DFT results

PBEsol predicts that FeLi2O3 (space group Cmc2_1) (+1% isotropic strain within the (100) plane) has a maximum local spin moment of 2.671 μ_B, a strain-induced change in total energy of 0.803 meV per atom and an average in-plane normal stress (+ tensile, − compressive) of 1.572 GPa.

r²SCAN gives Mn3Cr4LuO12 (space group Im-3) a maximum local spin moment of 3.880 μ_B.

vdW-DF2 gives AlFeF5 (space group Immm) (+0.75% [010] uniaxial strain) a maximum local spin moment of 3.696 μ_B, a strain-induced change in total energy of 0.271 meV per atom and a uniaxial stress σ (positive in tension) of 0.920 GPa.

HSE06 gives NiMnP2S6 (space group C2) (+2.4% isotropic strain within the (001) plane) a maximum local spin moment of 4.455 μ_B.

PBE+U gives spherocobaltite (cobalt(II) carbonate) a maximum local spin moment of 2.766 μ_B.

LDA gives Mn2CuSbSe4 (space group Cm) a maximum local spin moment of 3.734 μ_B.

As measured, KRuO4 (I41/a) has an ordered moment of 0.57 μB (for Ru, estimated from a single weak magnetic reflection, at 3.5 K, by neutron diffraction, on a powder). PBE predicts that scheelite-type potassium perruthenate (+4.5% isotropic strain within the (110) plane) has a maximum local spin moment of 0.468 μ_B.

PBE gives VBi6P4 (space group P63mc) a maximum local spin moment of 0.000 μ_B.

PBE+U gives CrTl2KF6 (space group Fm-3m) a maximum local spin moment of 2.910 μ_B.

rev-vdW-DF2 gives ferric oxychloride (FeOCl) (space group P2/c) (+1% [100] uniaxial strain) a maximum local spin moment of 3.551 μ_B, a strain-induced change in total energy of 0.465 meV per atom and a uniaxial stress σ (positive in tension) of 0.995 GPa.

PBE+U predicts that Co2Cs2O3 (space group Pnma) has a maximum local spin moment of 2.500 μ_B.

PBE+U gives NiNa2GeO4 (space group Pc) a maximum local spin moment of 1.800 μ_B.

PBE0 gives MoAgP2Se6 (space group C2) a maximum local spin moment of 2.518 μ_B.

r²SCAN gives Mn2CrCu3O6 (space group C2/m) a maximum local spin moment of 3.850 μ_B.

revTPSS gives NaCrO2 (space group C2/m) (at 12 GPa) a maximum local spin moment of 2.672 μ_B.

HSEsol gives ScFeLa2O6 (space group P4/mmm) (remark: doubtful) a maximum local spin moment of 2.584 μ_B.

PBEsol gives a 2D form of ordered FeSe0.5Te0.5 a maximum local spin moment of 1.895 μ_B.

PBE predicts that Sn3Cr2Nb8Si3 (space group Fmm2) has a maximum local spin moment of 2.130 μ_B.

PBE+U predicts that Fe5AgO8 (space group Pmna) has a maximum local spin moment of 4.240 μ_B.

PBE+U predicts that Mn2Na2KF7 (space group I4/mmm) has a maximum local spin moment of 4.650 μ_B.

PBE predicts that NbMnO4 (space group Cmmm) (remark: not the ground state) has a maximum local spin moment of 3.204 μ_B.

PBEsol predicts that NiPdFe6 (space group P4/mmm) (-4.5% isotropic strain within the (001) plane) has a maximum local spin moment of 2.669 μ_B, a strain-induced change in total energy of 4.302 meV per atom and an average in-plane normal stress (+ tensile, − compressive) of -0.884 GPa.

WC gives a 2D form of cupric chloride (CuCl2) a maximum local spin moment of 0.057 μ_B.

r²SCAN predicts that AlMn4SiO8 (space group P-1) has a maximum local spin moment of 4.550 μ_B.

PBE+U gives Ga4Mn2O9 (space group Pbam) a maximum local spin moment of 3.910 μ_B.

PBE+U predicts that MnBi2PdO6 (space group C2/c) has a maximum local spin moment of 4.420 μ_B.

r²SCAN gives MgCo5F12 (space group Cmmm) a maximum local spin moment of 2.770 μ_B.

rSCAN predicts that potassium chromite (KCrO2) (space group C2/m) has a maximum local spin moment of 2.825 μ_B.

PBE gives Tl2V3Ba3 (space group P6_3/mmc) a maximum local spin moment of 0.000 μ_B.

PBE predicts that Hf9V3WAs (space group P63/mmc) has a maximum local spin moment of 0.000 μ_B.

HSE06 gives CoCs3F6 (space group Fm-3m) (remark: not the ground state) a maximum local spin moment of 3.219 μ_B.

PBE gives ScVSi (space group Pnma) a maximum local spin moment of 0.000 μ_B.